NaCl-type strontium monoxide, +2.25% [001] uniaxial strain
functional: SCAN
E_strained − E_unstrained: 5.029 meV/atom
longitudinal stress in uniaxial tension (+) or compression (−): 3.264 GPa

hexagonal SrPdO3 in P6322
functional: PBEsol
heat of formation: -1.5 eV atom⁻¹

monoclinic ordered Cd0.25Zn0.75Te in Pm, constrained to the MgZn3Te4 lattice
functional: r²SCAN
remark: without LO-TO splitting
top zone-centre optical mode: 185 1/cm

Sc3NbO in Pm-3m
functional: MACE-MPA-0 (machine-learned potential)
volume per atom: 18 Å³ per atom

rhombohedral ordered Sr0.5Ca0.5Br in R-3m, -1.5% [1-100] uniaxial strain
functional: PET-OMat-S (machine-learned potential)
frequency of the lowest Γ-point optical mode (negative values denote imaginary frequencies): 31.18 1/cm

hexagonal AlCuZn2 in P63/mmc
functional: PET-MAD-S 1.6 (machine-learned potential)
heat of formation: 0.0 eV atom⁻¹

hexagonal Ti4ZnInN2 in P-6m2
functional: optB88-vdW
DOS within ~0.2 eV of EF: 0.502 states/eV per atom

orthorhombic ordered Cs0.2K0.8Cl in Immm
functional: r²SCAN
calculated band gap: 5.5 eV

rhombohedral potassium metaniobate in R3m, +1% [1-100] uniaxial strain
functional: HSE06+BSE
remark: doubtful: the cells may differ in a second way, such as a distortion that only some of them made, so their differences needn't come from the stated change
binding energy Eb of the lowest-energy direct exciton: 0.582 eV
lowest dipole-allowed exciton energy: 3.904 eV

Cu2ZrBi2 in P-3m1
functional: HSE12
frequency of the lowest Γ-point optical mode (negative values denote imaginary frequencies): 60.44 1/cm

Sr4CdS5 in I4/mmm
functional: WC
heat of formation: -2.0 eV atom⁻¹

tetragonal LaAuGa2Al4 in P4/mmm
functional: r²SCAN
heat of formation: -0.5 eV atom⁻¹

orthorhombic GeSi5C6 in C222, constrained to the SnSi5C6 lattice
functional: PBEsol
calculated band gap: 1.4 eV

rhombohedral PtN2O2 in R-3m, at a pressure of 3 GPa
functional: LDA
volume per atom: 12 Å³ per atom

orthorhombic Ba2CdO3 in Immm
functional: PBEsol
frequency of the lowest Γ-point optical mode (negative values denote imaginary frequencies): -137.6 1/cm
average high-frequency dielectric constant: 5.021
directionally averaged long-wavelength refractive index: 2.241

orthorhombic Sc2GaP in Cmcm
functional: rev-vdW-DF2
remark: doubtful: it includes the strain energy of another functional's geometry
heat of formation: -1.1 eV atom⁻¹

rhombohedral B5P3AsSb in R3m
functional: PBEsol
heat of formation: -0.1 eV atom⁻¹

triclinic LiOsCl6 in P-1
functional: PBEsol
volume per atom: 22 Å³ per atom

triclinic CuAgGa2Se2Te2 in P1
functional: PBEsol
G_VRH: 22.88 GPa
VRH-averaged elastic modulus E: 60.70 GPa
Hill-averaged Poisson ratio: 0.327
polycrystalline P-wave velocity: 3.878 km/s
polycrystalline shear wave velocity: 1.968 km/s

tetragonal Li3Au4Zn in P4/mmm
functional: GAM
remark: doubtful: it relaxed to a cell whose proportions differ from the given one's by over 8%
DOS within ~0.2 eV of EF: 0.259 states/eV per atom

tetragonal CuSbSn in P4/nmm
functional: LDA
volume per atom: 22 Å³ per atom

L12 Fe3Pt in Pm-3m
functional: r²SCAN
volume per atom: 13 Å³ per atom
measured: volume = 12.97 Å³/atom (diffraction)

cubic Mg3PBr3 in Pm-3m
functional: PET-OMAD-S (machine-learned potential)
frequency of the lowest Γ-point optical mode (negative values denote imaginary frequencies): 61.23 1/cm

orthorhombic Sc3HfN4 in Cmmm
functional: r²SCAN
volume per atom: 11 Å³ per atom